Simulation summary

crystal & symmetry & system & experiment & method & remark & result \\
\hline
Ge1 N4 Si1 Zn2 & No. 7 & neutral V$_{Si}$, 32-atom supercell & - & PBEsol & - & average outward movement of the atoms coordinating the defect site 0.219 Å; displacement d$_{max}$ of the most displaced host atom 0.279 Å \\
Cd1 Ni2 O4 & No. 227 & - & - & PBE & - & density of states within about 0.4 eV of the Fermi energy 0.505 states/eV per atom; degree of spin polarisation around E$_{F}$ 81.10 %; maximum spin magnetic moment on a single atom 0.757 μ_B \\
(110)-oriented rocksalt calcium monoselenide surface & - & 8.4 Å thick & - & PBEsol & - & ionization energy 4.48 eV \\
Fe3CoPt5Ni3 & P2/m & - & - & r²SCAN+rVV10 & doubtful: it includes the strain energy of another functional's geometry & ΔE$_{f}$ -0.26 eV per atom \\
Nb1 S2 Te2 W1 & No. 8 & nanosheet, 1-layer-thick film & - & r²SCAN+D3(BJ) & doubtful & work function 4.90 eV \\
KNaH2 & P4/mmm & Sr substituting for K, 10% Sr & - & LDA & - & cell length a 3.629 Å; c-axis lattice parameter 5.122 Å; ⟨d⟩ from the doped site to its 6 NNs 2.428 Å; change in cell volume per atom -0.434 % \\
Hf3 N4 V1 & No. 65 & - & - & r2SCAN & - & density of states within about 0.4 eV of the Fermi energy 0.229 states/eV per atom; degree of spin polarisation around E$_{F}$ -13.69 %; maximum spin magnetic moment on a single atom 1.700 μ_B \\
Hg1 Se1 Te5 Zn5 & No. 156 & Li$_{Zn}$ (site 2 of 5), substituted fraction x = 1/15 & - & RPBE & doubtful & net spin magnetic moment per cell 0.308 μ_B; maximum spin magnetic moment on a single atom 0.063 μ_B \\
Pd1 Pt1 Sb1 Sn1 & No. 156 & - & - & PET-OMAD-S (machine-learned potential) & - & ΔE$_{f}$ -0.51 eV per atom \\
germanium(IV) oxide & - & (001) thin film, ~7 Å thick, outermost Ge replaced by W & - & PBEsol & - & density of states within about 0.2 eV of the Fermi energy 0.285 states/eV per atom \\
Ga1 In1 P1 Sb1 & No. 156 & - & - & PBEsol & doubtful & ⟨v$_{F}$⟩ 3.645 10⁵ m/s \\
Hf1 Nb1 O8 Ti1 V1 & No. 47 & - & - & HSE06 & - & maximum spin magnetic moment on a single atom 1.429 μ_B \\
Ge1 Si1 Ta1 & No. 153 & Sn$_{Ta}$, substituted fraction x = 1/9 & - & PBEsol & doubtful: it includes the strain energy of another functional's geometry & substitution energy 4.33 eV \\
(010)-oriented Cr1 Hf1 N3 Ta1 surface & No. 44 & 8.7 Å thick & - & PBEsol & - & specific surface energy 1.23 J/m² \\
(110)-oriented Ga1 In1 N2 surface & No. 122 & 5.1 Å thick & In0.5Ga0.5N (alloy, wurtzite, P63mc): band gap 1.75 eV (film, 295 K, optical absorption) & PBE0@PBE & - & computed lowest direct band-gap energy E$_{dir}$ 2.248 eV \\
GaAlO3 & Cm & Cl substituting for O (next to 1 Al and 2 Ga), 1 in 18 & - & PBE+D3(BJ) & doubtful: it includes the strain energy of another functional's geometry & substitution energy 5.26 eV \\
Bi1 Rh2 & No. 225 & Ge$_{Bi}$, substituted fraction x = 1/8 & - & MACE-MPA-0 (machine-learned potential) & - & substitution energy -1.46 eV \\
Bi2 Ge1 Sn1 Te5 & No. 1 & - & - & LDA & doubtful: the gap is so narrow that the bands may be crossed or inverted & computed E$_{gap}$ 0.09 eV \\
(100)-oriented Mg2 O3 Zn1 surface & No. 12 & 12.8 Å thick & - & PBE & - & specific surface energy 0.75 J/m² \\
SnGeSTe & R3m & (11-20) surface, 6.2 Å film & - & LDA & doubtful: it includes the strain energy of another functional's geometry & specific surface energy 0.50 J/m² \\
gamma-indium(II) selenide & - & - & formation enthalpy -118 kJ/mol (rhombohedral, 298 K) & PBE+D3(BJ) & - & ΔE$_{f}$ -0.48 eV per atom \\
(010)-oriented As1 Ga4 P1 Sb2 surface & No. 8 & 8.3 Å thick & - & PBEsol & - & computed E$_{gap}$ 0.76 eV \\
Zn2PBr & R3m & neutral Zn vacancy (3-fold site), 28-atom cell & - & PBEsol & doubtful & net spin magnetic moment per cell 0.207 μ_B; maximum spin magnetic moment on a single atom 0.022 μ_B \\
Ce2ZrO6 & P-3m1 & (10-10) surface, 13.2 Å film & - & PBEsol & - & ionization energy 5.50 eV \\